Calculated properties

GGA-PBEsol predicts that the (110) facet of Fe₈Si in I4/mmm (d_slab = 10.3 Å) has a density of electronic states g(E) within roughly 0.2 eV on either side of the Fermi level of 1.096 states/eV per atom, a spin polarisation near the Fermi level of -21.00 % and a maximum site-projected spin moment of 2.565 μB.
HISS gives a neutral In vacancy (site 2 of 7) in In7GaTe2Se6 in Pm (32-atom cell) (remark: doubtful) a total magnetic moment per cell of 0.250 μB and a maximum site-projected spin moment of 0.030 μB.
r²SCAN predicts that the (010) surface of IrNi5 in Cm (7.6 Å film) has an E_vac − EF of 4.42 eV.
vdW-DF2 gives the (100) surface of Zr2AgAl in I4/mmm (8.6 Å film) (remark: doubtful: it includes the strain energy of another functional's geometry) a γ_surf of 1.40 J/m^2.
PET-OMat-S (machine-learned potential) predicts that Sc3AgAl3Ge2 in P-62m has a second-order elastic constant C44 of 57.58 GPa, a Poisson's ratio from the Hill-averaged bulk and shear moduli of 0.301, a vL (polycrystal) of 5.509 km s⁻¹, a polycrystalline transverse sound velocity of 2.938 km s⁻¹ and a θD from the mean sound velocity of 371.1 K.
r²SCAN gives the (001) facet of In₆NiRh₅ in P2/m (d_slab = 20.5 Å) a γ_surf of 1.15 J/m^2.
r²SCAN+rVV10 predicts that the (001) facet of Al₆Au₂Pd in Immm (d_slab = 19.0 Å) has an E_vac − EF of 4.71 eV.
HSE predicts that the (010) facet of lanthanum zinc titanate in P2₁/c (d_slab = 8.4 Å) has a ⟨dNN⟩ of 2.012 Å, a geometric slab thickness excluding atomic radii of 7.585 Å and a min. internuclear distance of 1.817 Å.
optB88-vdW predicts that HfO₈Ta₂Ti in Cm has a density of electronic states g(E) within roughly 0.4 eV on either side of the Fermi level of 0.270 states/eV per atom.
r²SCAN gives a Si atom occupying a Ga lattice site in GaRu₄Zr₃ in R3̄m (site fraction 1/4) a density of electronic states g(E) within roughly 0.4 eV on either side of the Fermi level of 0.343 states/eV per atom.
HSE gives the (001) facet of IrPt₈ in I4/mmm (d_slab = 5.8 Å) a calculated band gap of 0.00 eV.
r²SCAN gives inverse perovskite Ba₃OSi a length of lattice vector a of 7.635 Å, a lattice constant b of 10.75 Å and a c lattice constant of 7.537 Å. Experiment gives it a = 7.581, b = 10.706, c = 7.543 Å (orthorhombic inverse perovskite, ceramic, 300 K, powder XRD, on the paper's own axes).